First-principles data

scandium monosulfide (ScS) in No. 187 by PET-OMAD-S (machine-learned potential) => polycrystalline shear modulus in the Voigt-Reuss-Hill approximation 66.67 GPa, VRH-averaged elastic modulus E 162.9 GPa, C11 168.0 GPa, C12 41.18 GPa, C13 63.10 GPa, C33 222.2 GPa
orthorhombic copper germanate, -1.5% uniaxial strain along [010] by r2SCAN+D3(BJ) (remark: not the ground state) => V/N 11.7 Å3/atom [experiment: unstrained CuGeO3 (Pmma): volume 11.95 Å³/atom (diffraction)]
Li3ClIBr in Cc by DFT-HSE06 => calculated band gap 5.52 eV
Mo₂CrMn₃ in No. 166, -0.5% biaxial strain in the (0001) plane by DFT-r2SCAN => out-of-plane strain ε_⊥ for the (0001) orientation 0.489 %
Nb2Zn in I4/mcm by DFT (LDA) => calculated band gap 0.00 eV
Rb₂Mg₂PSb in No. 99 by DFT-PBEsol (remark: doubtful) => static dielectric constant κ 12.3
CsIBr2 in P63/mmc by SevenNet-l3i5 (machine-learned potential) => enthalpy of formation -1.11 eV/atom
CsLi2AsBr6 in R-3 by SCAN0 => calculated band gap 4.79 eV
Zr₅Mo in No. 12, +2.4% biaxial strain in the (001) plane, other dimensions held by DFT-PBEsol => D(E) averaged from about 0.2 eV below to about 0.2 eV above E_F 1.369 states/eV per atom, strain energy E_s 17.50 meV/atom, mean biaxial stress (tension positive) 5.301 GPa
HfNb₂Mo₃ in No. 38, on the lattice of TiNb2Mo3 by MS1 => D(E) averaged from about 0.2 eV below to about 0.2 eV above E_F 0.851 states/eV per atom
Hg₂Cd₃S₄Se in No. 160, +3% biaxial strain in the (0001) plane by DFT-r2SCAN => unit-cell parameter a 4.335 Å, lattice parameter c 50.02 Å, density ρ 5.787 g/cm³, avg. NN distance r_NN 2.588 Å, minimum first-shell coordination distance d_min of Hg 2.585 Å, longest Hg–X distance (X = first-shell neighbor) 2.658 Å
mohite (dicopper tin trisulfide) by DFT-HSE06 => calculated band gap 0.79 eV